First-principles data

- K2NiF4-type Ca2GeO4 [I4/mmm], -0.75% biaxial strain in the (001) plane: B1WC calculated smallest direct gap 5.437 eV
- RbBrCl2 [R-3m], +2% biaxial strain in the (0001) plane, other dimensions held: HSE06 hybrid DFT calculated smallest direct gap 4.068 eV, energy relative to the unstrained cell 1.334 meV/atom, mean in-plane stress, positive in tension 0.411 GPa
- low cristobalite (SiO2), under +1.5% shear between [001] and [110]: HSE06 hybrid DFT calculated smallest direct gap 7.411 eV, hole mass (harmonic mean over directions) 1.665 m_e, energy relative to the unstrained cell 0.850 meV/atom, shear stress 1.187 GPa [lab value: unstrained SiO2 (P42/mnm): optical gap = 8.75 eV (single crystal, 290 K, optical absorption threshold)]
- C4H7I2NSe2 [Cc], lattice fixed to that of C4H7I2NS2: DFT (PBEsol) calculated smallest direct gap 2.204 eV
- GeClI [Pnma]: r2SCAN+rVV10 calculated smallest direct gap 2.765 eV
- LiHg2InS4 [Pmn2_1]: HSE06 hybrid DFT calculated smallest direct gap 1.878 eV
- Sn2ZnCdTe4 [P3m1], +2% equibiaxial strain in (0001): HSE06 hybrid DFT calculated smallest direct gap 0.720 eV
- LiAgHgSiS4 [Pc]: r2SCAN meta-GGA calculated smallest direct gap 1.681 eV
- Cd2InSbO6 [R3]: DFT (PBEsol) calculated smallest direct gap 0.676 eV
- CsMg4PAs2 [P4/mmm]: AM05 calculated smallest direct gap 1.425 eV
- Rb2SnSe2O8 [R-3m]: DSH calculated smallest direct gap 6.399 eV
- Sn3Br4I2 [P-3m1], +1% biaxial strain in the (0001) plane: ωB97X calculated smallest direct gap 6.515 eV
- C2N2O6S2 [C2/c]: HISS calculated smallest direct gap 6.098 eV
- CuPS3 [P4_2/mnm], P = 4 GPa: DFT-LDA calculated smallest direct gap 1.311 eV [lab value: CuPS3 (P42/mnm) at ambient pressure: band gap = 2.2 eV (298 K, UV-vis diffuse reflectance)]
- rutile SnO2, under biaxial strain of +3% in the (100) plane, other dimensions fixed: vdW-DF3-opt1 calculated smallest direct gap 0.351 eV [lab value: unstrained SnO2 (rutile, P42/mnm): band gap = 3.5 eV]
- LaGaN2 [P3121], -2.4% uniaxial strain along [0001]: HSE06 hybrid DFT calculated smallest direct gap 4.057 eV, hole mass (harmonic mean over directions) 1.204 m_e, energy relative to the unstrained cell 5.132 meV/atom, uniaxial stress, positive in tension -4.657 GPa